When MnFeCo2 in P4/mmm (compare: elements) is calculated with DFT (LDA), the volume in LDA is 10.70 Å³ per atom, the formation energy in LDA is 0.136 eV per atom and the largest moment on an atom in LDA is 2.68 μB. When Sn<sub>2</sub>TiO<sub>4</sub> in P4<sub>2</sub>/mbc, #135 (compare: mixture) is calculated with DFT (LDA), the volume in LDA is 14.68 Å³ per atom and the formation energy in LDA is -2.312 eV per atom. We ran DFT (LDA) on Zr<sub>5</sub>HfN<sub>6</sub> in C2/m, #12 (compare: mixture) and found that its volume in LDA is 11.51 Å³ per atom and its formation energy in LDA is -2.139 eV per atom. When V3PN in Cmcm (compare: mixture) is calculated with DFT (LDA), the volume in LDA is 10.54 Å³ per atom and the formation energy in LDA is -1.182 eV per atom. We ran DFT (LDA) on Cu<sub>2</sub>MgLa in P6<sub>3</sub>/mmc, #194 (compare: mixture) and found that its volume in LDA is 19.32 Å³ per atom and its formation energy in LDA is -0.129 eV per atom. When BiSnLa in Cmcm, #63 (compare: elements) is calculated with DFT (LDA), the volume in LDA is 29.31 Å³ per atom and the formation energy in LDA is -0.785 eV per atom. Experiment gives Nb2Ba3O8 (R-3m) a volume of 17.29 Å³/atom (diffraction). We ran DFT (LDA) on palmierite-type Nb<sub>2</sub>Ba<sub>3</sub>O<sub>8</sub> (compare: mixture) and found that its volume in LDA is 16.36 Å³ per atom and its formation energy in LDA is -3.189 eV per atom. We ran DFT (LDA) on Zn<sub>4</sub>YCa<sub>3</sub> in P4/mmm, #123 (compare: mixture) and found that its volume in LDA is 21.92 Å³ per atom and its formation energy in LDA is -0.275 eV per atom. We ran DFT (LDA) on Co3Al2Si in P4/mmm (compare: elements) and found that its volume in LDA is 10.65 Å³ per atom, its formation energy in LDA is -0.679 eV per atom and its largest moment on an atom in LDA is 0.31 μB. When ScZr6N8 in Fm-3m (compare: mixture) is calculated with DFT (LDA), the volume in LDA is 11.99 Å³ per atom and the formation energy in LDA is -2.045 eV per atom. When NiYGe<sub>3</sub> in Cmmm, #65 (compare: mixture) is calculated with DFT (LDA), the volume in LDA is 17.03 Å³ per atom and the formation energy in LDA is -0.682 eV per atom. We ran DFT (LDA) on Y<sub>3</sub>Se<sub>3</sub>S in I4<sub>1</sub>32, #214 (compare: mixture) and found that its volume in LDA is 24.34 Å³ per atom and its formation energy in LDA is -2.003 eV per atom. When AuRhTa<sub>6</sub> in Pm-3, #200 (compare: elements) is calculated with DFT (LDA), the volume in LDA is 16.63 Å³ per atom and the formation energy in LDA is -0.211 eV per atom. Measurements on CsAu (Pm-3m) find a volume of 38.71 Å³/atom (diffraction). We ran DFT (LDA) on CsCl-type caesium auride in Pm-3m, #221 (compare: structure) and found that its volume in LDA is 32.93 Å³ per atom and its formation energy in LDA is -0.188 eV per atom.